Computed values

compound, symmetry, case, functional, volume per atom [A^3/atom], measured
hexagonal Mg₂Ti₃O₈, "P6₃mc, No. 186", -0.75% strain applied along the [0001] axis, rigid-ion Morse (force field), 11, -
orthorhombic TaMoN₂, "Imm2, No. 44", -2.4% strain applied along the [010] axis, PET-OMAD-S (machine-learned potential), 10, -
cubic elpasolite K₂NaCrF₆, -, -, LAK, 14, "volume = 14.17 Å³/atom (293 K, diffraction)"
tetragonal MgZn₄O₅, "I4̄m2, No. 119", -1.5% strain applied along the [001] axis, rigid-ion Morse (force field), 12, -
TaNbC, P-3m1, -, optB86b-vdW, 14, -
orthorhombic Rb₂MnSe₂, "Ibam, No. 72", -, PET-OMat-S (machine-learned potential), 34, volume = 33.13 Å³/atom (diffraction)
tetragonal AgCoRhF₆, "P4₂nm, No. 102", -, PBE+U, 14, -
GaAlAs2, P4/mmm, -, WC, 19, -
rhombohedral GeSi₃, "R3m, No. 160", under 1 GPa pressure, DFT-LDA, 20, -
cubic Hf, "Fm3̄m, No. 225", -, PET-OMAD-S (machine-learned potential), 22, Hf (P63/mmc): volume = 22.38 Å³/atom (diffraction)
monoclinic HfPtS₄, "P2/m, No. 10", -1.2% equibiaxial strain in (100), optB88-vdW, 21, -
Cd2TeS, P4/mmm, -, SevenNet-l3i5 (machine-learned potential), 25, -
GaAl2Br9, P-3m1, -, DFT (PBE), 34, -
β-Si₃N₄, -, under 6 GPa pressure, PBE+D3(BJ), 10, "Si3N4 (P63/m) at ambient pressure: volume = 10.39 Å³/atom (200 K, diffraction)"
cooperite (PtS), -, +1.5% equibiaxial strain in (001), PET-MAD-S 1.6 (machine-learned potential), 19, unstrained PtS (P42/mmc): volume = 18.36 Å³/atom (diffraction)
hexagonal SiSn, "P6₃/mmc, No. 194", -, r2SCAN meta-GGA, 23, -